{"compound": "CuNb", "space_group": "Pm-3m", "system": "on the lattice of CuZr", "method": "PET-OMat-S (machine-learned potential)", "remark": "without LO-TO splitting", "highest Γ-point phonon frequency [1/cm]": 114}
{"compound": "Ba6W3O14", "space_group": "#143", "method": "r2SCAN meta-GGA", "D_calc [g cm⁻³]": 6.360, "nearest-neighbor distance averaged over all atoms [Å]": 2.083, "lattice constant a [Å]": 9.704, "c [Å]": 5.121, "mean first-shell distance ⟨R⟩ for the W site [Å]": 1.892}
{"compound": "ordered Mg0.25Cd0.25Zn0.5S", "space_group": "#121", "system": "(001) biaxial strain, ε = +0.75%", "method": "r2SCAN meta-GGA", "average electron effective mass [m_0]": 0.21}
{"compound": "V4InC2As", "space_group": "#187", "method": "HSE06 hybrid DFT", "near-Fermi-level density of states (DOS, window half-width ≈ 0.2 eV) [states/eV per atom]": 0.445, "G_H [GPa]": 122.0, "VRH Young's modulus [GPa]": 302.2, "elastic stiffness c11 [GPa]": 329.7, "elastic stiffness c12 [GPa]": 91.04, "elastic stiffness c13 [GPa]": 142.0}
{"compound": "Mg2CuInSe4", "space_group": "#82", "system": "at a pressure of 6 GPa", "method": "GLLB-SC", "directionally averaged hole effective mass (harmonic mean) [m_0]": 0.486}
{"compound": "Cu2MgGeSe4", "space_group": "I-4", "method": "PET-OMAD-S (machine-learned potential)", "mean atomic volume [A^3/atom]": 22.3}
{"compound": "MnFe2Al3", "space_group": "#65", "method": "DFT (PBEsol)", "net magnetization [Bohr magnetons per atom]": 0.53}
{"compound": "Zr2TiS2Se4", "space_group": "P3m1", "system": "+1% biaxial strain in the (0001) plane", "method": "r²SCAN+D3(BJ)", "energy difference ΔE with respect to the unstrained lattice [meV atom⁻¹]": 2.040, "average in-plane normal stress (+ tensile, − compressive) [GPa]": 1.430}
{"compound": "ordered Sr0.5Ca0.5WO4", "space_group": "#82", "method": "HSE06 hybrid DFT", "remark": "doubtful", "average electron effective mass [m_0]": 2.83}
{"compound": "HfO2", "space_group": "#31", "system": "applied [100]–[010] shear of +1.12%", "method": "HSE06 hybrid DFT", "remark": "doubtful", "average electron effective mass [m_0]": 1.05}
{"compound": "CuPt4Ni3", "space_group": "#139", "method": "r2SCAN meta-GGA", "polycrystalline shear wave velocity [km/s]": 2.394, "θ_D from elastic constants [K]": 337.8}
{"compound": "Ti2SnPtS8", "space_group": "#10", "method": "rev-vdW-DF2", "mean atomic volume [A^3/atom]": 20.1}
{"compound": "As2Te5", "space_group": "#12", "system": "(100) biaxial strain, ε = -1%", "method": "vdW-DF2", "near-Fermi-level density of states (DOS, window half-width ≈ 0.2 eV) [states/eV per atom]": 0.090}
{"compound": "VFeAs2", "space_group": "#26", "system": "moments alternating up-down-up-down", "method": "r2SCAN meta-GGA", "remark": "doubtful", "energy relative to the FM-initialized state [meV per Fe atom]": 22.85}
{"compound": "cubic CsMnCl3", "system": "(001) biaxial strain, ε = +1.5%", "method": "DFT (PBEsol)", "mean atomic volume [A^3/atom]": 25.6, "expt.": "unstrained CsMnCl3 (R3m): volume = 28.11 Å³/atom (diffraction)"}
{"compound": "CH4N2Se", "space_group": "Pmc21", "method": "PET-OMat-S+D3(BJ) (machine-learned potential)", "mean atomic volume [A^3/atom]": 11.5}